DFT results

With HSE, we obtain for C14H6CrO6S (P-1, no. 2) a calculated least direct gap of 2.26 eV and a calculated band gap with spin-orbit coupling of 2.25 eV.
With HSE, we obtain for KRbGeBr4 (I4mm, no. 107) a calculated least direct gap of 1.54 eV and a calculated band gap with spin-orbit coupling of 1.47 eV.
With HSE, we obtain for VAlGd3S7 (P63, no. 173) a calculated least direct gap of 2.41 eV.
With HSE, we obtain for C21H15ClO2S (P-1, no. 2) a calculated least direct gap of 3.24 eV and a calculated band gap with spin-orbit coupling of 3.24 eV.
With r²SCAN+rVV10, we obtain for Ca2O3H2 (P-3m1, no. 164) a calculated least direct gap of 4.56 eV.
With r²SCAN, we obtain for Nb2P4O15 (P-1) a calculated least direct gap of 4.12 eV.
With HSE, we obtain for Al2SrO4 (C2, no. 5) a calculated least direct gap of 6.05 eV and a calculated band gap with spin-orbit coupling of 5.89 eV. When Al2SrO4 (P21) is measured, the band gap is 6.5 eV.
With HSE, we obtain for Co2RaF6 (P-31m, no. 162) a calculated least direct gap of 4.99 eV and a calculated band gap with spin-orbit coupling of 4.84 eV.
Calculations on In3PdNa3O8 (R-3m, no. 166) with HSE yield a calculated least direct gap of 3.75 eV and a calculated band gap with spin-orbit coupling of 3.27 eV.
With HSE, we obtain for Cu3Sr2O5 (Immm, no. 71) a calculated least direct gap of 2.91 eV.
With r²SCAN+U, we obtain for AgCoF5 (C2/m) a calculated least direct gap of 1.10 eV.
With HSE, we obtain for Y2ScInS6 (R3) a calculated least direct gap of 2.93 eV and a calculated band gap with spin-orbit coupling of 2.62 eV.